DFT results

C2H4N2O2 (space group P21/c), at 1.5 GPa by HSE06+D3 => lattice parameter a 3.365 angstrom, lattice constant b 6.024 angstrom, cell length c 8.686 angstrom, calculated density 1.773 g/cm^3, ⟨dNN⟩ 1.100 angstrom, shortest H–X distance (X in the first shell) 1.039 angstrom [observed: C2H4N2O2 (P21/c): a = 3.493, b = 6.195, c = 8.952 Å (single crystal, 100 K, single-crystal X-ray diffraction, on the paper's own axes)]
Pd2CuSn (space group Pmmm) by r²SCAN => calculated density 10.61 g/cm^3, ⟨dNN⟩ 2.746 angstrom, lattice parameter a 3.953 angstrom, lattice constant b 7.863 angstrom, cell length c 7.960 angstrom, shortest distance between palladium and a neighbouring atom 2.675 angstrom [observed: density = 11.1 g/cm³ (cabriite), a = 3.94 Å (X-ray powder diffraction, on the paper's own axes)]
InGaAl5P7 (space group R3m) by r²SCAN => electron effective mass 0.34 m₀
L12 MnPt₃ (space group Pm-3m), noncollinear tetrahedral spin configuration by GGA-PBEsol => ⟨dNN⟩ 2.738 angstrom
intermetallic Ta₂Pt (space group I4/mmm) by EAM (force field) (remark: doubtful: it relaxed to a cell whose proportions differ from the given one's by over 8%) => lowest q = 0 optical phonon frequency ν_opt (minus sign if imaginary) 56.29 1/cm
ZnMn2CrO6 (space group R3) by SOGGA11 => max. atomic spin moment ms 3.149 μ_B
intermetallic Ni₉AlSn₂ (space group I4/mmm), ordered, space group I4/mmm, 67% unlike pairs by GAM (remark: doubtful: it includes the strain energy of another functional's geometry) => total energy with respect to the P4/mmm-ordered phase 8.047 meV/atom
gold cobalt oxide AuCoO₂ (space group P6₃/mmc) by HISS+SOC => theoretical band gap 1.7 eV
zinc diphosphide (space group R3m), +0.5% equibiaxial strain in (11-20) by GGA-PBEsol => cell volume per atom 16 Å³/atom [observed: unstrained ZnP2 (P41212): volume = 19.99 Å³/atom (diffraction)]
Mg₂SSe₄Zn₃ (space group R3m), +1.5% equibiaxial strain in (10-10) by r²SCAN => hole effective mass (harmonic mean over directions) 0.430 m₀, ΔE vs. the undeformed cell 3.259 meV/atom, mean in-plane stress σ∥ (positive = tensile) 1.534 GPa
ScBi (space group Pm-3m) by GGA-PBEsol => formation energy per atom -0.5 eV per atom
strontium cobalt oxide SrCo₃O₄ (space group Cmmm) by HSE06 => max. atomic spin moment ms 2.639 μ_B